Computed values

* orthorhombic Al4MgNiMn2 (space group Pmmm): PBEsol net magnetic moment 0.55 μB per atom
* GeSb2S4, sheet, both in-plane lattice constants changed by -1%: optB88-vdW computed band gap 0.31 eV
* trigonal lanthanum yttriate (space group P3m1), +4.5% (10-10) biaxial strain: PBE volume 15.9 Å³ per atom
* cubic Cr4InAgSe8 (space group F-43m), -1.5% (111) biaxial strain: MACE-MPA-0 (machine-learned potential) energy relative to the unstrained cell 3.364 meV/atom, mean in-plane stress, positive in tension -1.591 GPa
* hexagonal AgCo3 (space group P-6m2): EAM (force field) volume 12.8 Å³ per atom
* tetragonal VBiCa3O7 (space group I4mm): AM05 density of states within about 0.4 eV of the Fermi level 0.258 states/eV per atom, spin polarisation near the Fermi level 50.95 %, largest spin moment on one atom 0.474 μB
* Sn2S3Se, sheet, uniaxially strained by +6% along a shortest lattice vector: HSE06 ionization potential 7.19 eV
* cubic diamond (carbon), +1.5% (111) biaxial strain: GW (G0W0 from PBE) computed smallest direct gap 7.051 eV [experiment: unstrained C (diamond, Fd-3m): smallest direct gap 7.4 eV (298 K)]
* hexagonal SnMgLi2Y2 (space group P-6m2): PBEsol density of states within about 0.2 eV of the Fermi level 0.926 states/eV per atom
* orthorhombic AlGa3P4 (space group Pmm2), uniaxially strained by -1% along [001]: PBE computed band gap 1.56 eV
* rhombohedral scandium sesquiselenide (space group R-3m): vdW-DF-C09 volume 23.5 Å³ per atom
* hexagonal Co9Mg5P7 (space group P-6): PET-OMat-S (machine-learned potential) elastic constant C44 72.26 GPa, Poisson's ratio (Hill average) 0.311, longitudinal speed of sound in a polycrystal 6.579 km/s, transverse speed of sound in a polycrystal 3.445 km/s, elastic Debye temperature 493.4 K
* Zr2TaNbN4 (space group Pmm2): r2SCAN+rVV10 density of states within about 0.2 eV of the Fermi level 0.306 states/eV per atom
* monoclinic V2BiAgO7 (space group C2): PBEsol density 5.378 g/cm³, mean distance to the nearest neighbour 1.809 Å, lattice constant a 7.287 Å, lattice constant b 9.107 Å, lattice constant c 5.038 Å, β of the conventional cell 101.4 °
* trigonal Ta3Hf3C4 (space group P-3m1), at a pressure of 5 GPa: LAK volume 14.1 Å³ per atom
* cubic AuSiAs (space group F-43m): WC (remark: doubtful) mean Fermi velocity 5.707 10⁵ m/s
* CdCl2, sheet, -1% biaxial strain in its plane: HSE06 computed band gap 5.54 eV
* Cs (space group Im-3m), -0.8% uniaxial strain along [001]: r2SCAN density of states within about 0.2 eV of the Fermi level 1.181 states/eV per atom, mean Fermi velocity 6.144 10⁵ m/s
* rhombohedral Mn3Ho14As12 (space group R3): PBE formation energy -1.05 eV per atom
* CuRhAl2 (space group P4/mmm): PBE density of states within about 0.2 eV of the Fermi level 0.367 states/eV per atom, mean Fermi velocity 6.861 10⁵ m/s
* trigonal SnSSe (space group P3m1), (0001) biaxial strain, ε_∥ = +1.6%, ε_⊥ = 0: r2SCANh computed band gap 1.25 eV [experiment: SnSSe (alloy, P-3m1): band gap 1.59 eV (nanostructure, diffuse reflectance)]
* Ru5Pt (space group Pmmn): r2SCAN lattice constant a 2.724 Å, lattice constant b 12.93 Å, lattice constant c 4.712 Å, density 14.02 g/cm³, mean distance to the nearest neighbour 2.630 Å, shortest distance from Ru to its first shell of neighbours 2.590 Å
* antiperovskite Sr3SnO (space group Pm-3m): WC computed band gap 0.00 eV
* Ba2ZrTiO6 (space group P4/mmm): SevenNet-0+D3(BJ) (machine-learned potential) formation energy -3.28 eV per atom